Compound, Space group, Case, Method, Result, experiment
BaMo3O3N2, "P-4m2, tetragonal", -, r²SCAN, crystallographic density D_x 7.42 g/cm^3; atomisation energy per atom 5.77 eV/atom; DOS at the Fermi level 0.29 per eV per atom, -
VOBr2, "Imm2, orthorhombic", -, r2SCAN+D4, cell volume per atom 22 Å^3/atom, -
CaAs2O6, P-31m, -, GGA-PBE, cell volume per atom 12 Å^3/atom, -
AgCrTeO6, P312, -, GGA-PBE, magnetization M 0.1 μB per atom, -
CsHg2I5, "R3, rhombohedral", element: Cs, "a learned potential, harmonic, on a structure that the potential relaxed and DFT didn't", "lowest Γ-point optical phonon frequency from a machine-learned potential (negative if imaginary) 16 1/cm; ω_max(Γ) (MLIP, no LO-TO splitting) 166 1/cm; lowest cell-doubling zone-boundary phonon frequency (MLIP, imaginary modes shown as negative) 10 1/cm; largest imaginary phonon frequency from a machine-learning potential (given as negative, 0 if none) 0 1/cm; highest phonon wavenumber calculated with a machine-learning force field 173 1/cm; average phonon frequency from a machine-learning interatomic potential 64 1/cm", -
rock salt MnO, -, "u: 8.0, double counting: following, kelvin: 600", "PBEsol+DMFT at 600 K with U = 8 eV, paramagnetic", charge gap of the paramagnetic DMFT solution 3.3 eV; largest long-lived local moment along one axis in paramagnetic DMFT 4.9 μB; largest instantaneous local magnetic moment along one axis from DMFT 4.88 μB, "MnO (manganosite, Fm-3m): band gap = 3.6 eV"
LiTl2GaF6, "Fm-3m, cubic", compare: mixture, LDA against the same mixture, ΔE_LDA vs. competing-phase mixture -9 meV/atom, -
TaNb4OsSi2, "I4/mcm, tetragonal", -, GGA-PBE, magnetization M 0.0 μB per atom, -
Hf3Mn2Si3, P63/mcm, -, r²SCAN, magnetization M 0.0 μB per atom, -
Ti6Mn7H2, "C2/m, monoclinic", -, GGA-PBEsol, cell volume per atom 11 Å^3/atom, -
baddeleyite-type TiO2, P21/c, -, GGA-PBE, crystallographic density D_x 4.44 g/cm^3; E_compound − E_competing phases 70 meV/atom; atomisation energy per atom 6.83 eV/atom, "density = 4.72 g/cm³ (akaogiite); TiO2 (phase not stated): cohesive energy = 435 kcal/mol, or 6.29 eV per atom"
hexagonal La2O3, -, -, GGA-PBEsol, cell volume per atom 16 Å^3/atom, La2O3 (Ia-3): volume = 18.62 Å³/atom (diffraction)
Ba2CuO2F2, I4/mmm, -, r²SCAN, crystallographic density D_x 5.76 g/cm^3; E_compound − E_competing phases 79 meV/atom; atomisation energy per atom 4.98 eV/atom; DOS at the Fermi level 0.04 per eV per atom, -
KBaGaTe5, "I4, tetragonal", -, r2SCAN+rVV10, ΔE_f -0.9 eV/atom, -
RbRuBrF5, "Amm2, orthorhombic", -, r2SCAN+rVV10, ΔE_f -2.1 eV/atom, -
NiPd, "R-3m, rhombohedral", -, r²SCAN, magnetization M 0.6 μB per atom, -
Na2CoRuO4, P2/m, -, r2SCAN+U, crystallographic density D_x 5.19 g/cm^3; E_compound − E_competing phases -19 meV/atom, -
Mn3Cu3As2P, "P-62m, hexagonal", -, r²SCAN, magnetization M 0.5 μB per atom, -
Cs4Rb2Se3, "P4_2/mnm, tetragonal", -, GGA-PBE, calculated direct band gap 1.14 eV, -
Ba2(CO3)(TeO3), "P-1, triclinic", -, r²SCAN, magnetization M 0.0 μB per atom, -
V5GeB2, "I4/mcm, tetragonal", -, r²SCAN, crystallographic density D_x 6.40 g/cm^3; E_compound − E_competing phases -27 meV/atom; atomisation energy per atom 5.63 eV/atom; DOS at the Fermi level 0.44 per eV per atom, -
LaPt2Al3, "P6/mmm, hexagonal", -, LDA, crystallographic density D_x 9.46 g/cm^3; DOS at the Fermi level 0.56 per eV per atom, -
AgAuHgP2, "Cmcm, orthorhombic", -, r2SCAN+rVV10, ΔE_f -0.1 eV/atom, -
FeTi2O4, "C2/c, monoclinic", -, r2SCAN+U, cell volume per atom 11 Å^3/atom, -
LaCuOSe, "P4/nmm, tetragonal", -, GGA-PBE, cell volume per atom 18 Å^3/atom, volume = 18.19 Å³/atom (diffraction)
MnSiO3, "R-3, rhombohedral", "double counting: following, kelvin: 600", "PBEsol+DMFT at 600 K, paramagnetic", calculated energy gap of the paramagnetic state from dynamical mean-field theory 5.5 eV; largest long-lived local moment along one axis in paramagnetic DMFT 4.8 μB; largest instantaneous local magnetic moment along one axis from DMFT 4.86 μB, -
AgCoCl3, C2221, -, r2SCAN+rVV10, cell volume per atom 25 Å^3/atom, -
scheelite LuPO4, -, pH: 7, "a Pourbaix diagram (r2SCAN, with tabulated energies of ions and oxides)", "Pourbaix decomposition energy at pH 7 and 1.23 V 0.02 eV/atom; fraction of non-O, non-H atoms dissolved or released as gas at pH 7 and 1.23 V 100 %; volume ratio of oxygen-containing solid products to the parent phase at pH 7 and 1.23 V 0.0", -
Ba2ScVO6, "Cmc2_1, orthorhombic", -, r2SCAN+rVV10, ΔE_f -3.2 eV/atom, -
NaMnB2O5, P-1, -, r2SCAN+U, maximum local moment m_max 3.34 μB; μ_0M_s 0.00 T; energetic preference for ferromagnetism over the lowest-lying alternative ordering -1 meV per magnetic atom, -
TlBiInF7, "Cm, monoclinic", -, HSE, calculated energy band gap 3.7 eV, -
LiHo(CN2)2, "Pnma, orthorhombic", -, r2SCAN+rVV10, cell volume per atom 13 Å^3/atom, -